First-principles data

Within N12, PtAuNi$_2$Si$_2$ (P3m1) is found to have a V/N of 13.6 Å3/atom. matlockite-type BaHCl was studied in r2SCAN+rVV10, where its V/N equals 22.8 Å3/atom. In the lab, it shows a volume of 23.32 Å³/atom (diffraction). Within HSE06, V3Cu2 (I4/mmm) is found to have a V/N of 12.6 Å3/atom. Within GGA-PBEsol, TiAg$_3$Se$_4$ (P$\bar{4}$3m) is found to have a V/N of 28.4 Å3/atom. TiRhCuSn (F$\bar{4}$3m) was studied in HSE06, where its V/N equals 15.3 Å3/atom. Within r²SCAN, HfTiZnCu (P4mm) is found to have a V/N of 16.1 Å3/atom. Within GGA-PBEsol, ordered Ga$_{0.5}$Al$_{0.5}$BN$_2$ (Amm2) is found to have a V/N of 8.2 Å3/atom. Ge$_3$Pb$_3$C$_2$ (Cm) was studied in HSE03+SOC, where its V/N equals 21.8 Å3/atom. Within rev-vdW-DF2, Cs$_3$Ag$_2$Cl$_2$Br$_3$ (I4/mmm) (-2% uniaxial strain parallel to [110]) is found to have a V/N of 36.9 Å3/atom. Within PET-OMAD-S (machine-learned potential), ScAgSe$_2$ (P$\bar{3}$m1) is found to have a V/N of 20.8 Å3/atom. Within GGA-PBEsol, BaSrCdTeO6 (Cm) is found to have a V/N of 14.1 Å3/atom. ordered Sn$_{0.5}$Ge$_{0.5}$O$_2$ (Pmmm) (+1.5% uniaxial strain parallel to [100]) was studied in MACE-MPA-0 (machine-learned potential), where its V/N equals 11.3 Å3/atom. Within r²SCAN, antiperovskite Sr$_3$SnO (+0.8% uniaxial strain parallel to [001]) is found to have a V/N of 27.4 Å3/atom. ordered LaPtSb$_{0.25}$P$_{0.75}$ (Imm2) was studied in MACE-MPA-0 (machine-learned potential), where its V/N equals 22.4 Å3/atom. MgZr$_3$ (I4/mmm) ((001) plane strained biaxially by -0.75%) was studied in r²SCAN, where its V/N equals 22.3 Å3/atom. Within B3PW91, Cd2STe (Pmn21) (at 1.5 GPa) is found to have a V/N of 29.3 Å3/atom. GeSi$_2$ (P$\bar{3}$m1) (under 0.5 GPa pressure) was studied in SCAN, where its V/N equals 20.8 Å3/atom. Within HSE06+D3(BJ), Al$_2$Se$_3$ (Cm) is found to have a V/N of 21.9 Å3/atom. As measured, Al2Se3 (Cc) has a volume of 24.63 Å³/atom (diffraction). Within HSE06, InAl$_3$Ga$_3$P$_4$Sb$_3$ (Cm) ((001) plane strained biaxially by +3%) is found to have a V/N of 25.4 Å3/atom. K$_4$GaI$_5$ (I4) was studied in r²SCAN, where its V/N equals 43.2 Å3/atom. Within PET-OMAD-S+D3(BJ) (machine-learned potential), AlPSe$_3$ (C2/m) is found to have a V/N of 23.0 Å3/atom. ordered In$_{0.2}$Ga$_{0.4}$Al$_{0.4}$Sb (I$\bar{4}$m2) was studied in PET-MAD-S 1.6 (machine-learned potential), where its V/N equals 30.3 Å3/atom. RbNa2Ce3S6 (C2/m) was studied in PET-OMat-S (machine-learned potential), where its V/N equals 27.2 Å3/atom. Within AM05, SnMg3SeTe3 (Pmm2) is found to have a V/N of 34.6 Å3/atom.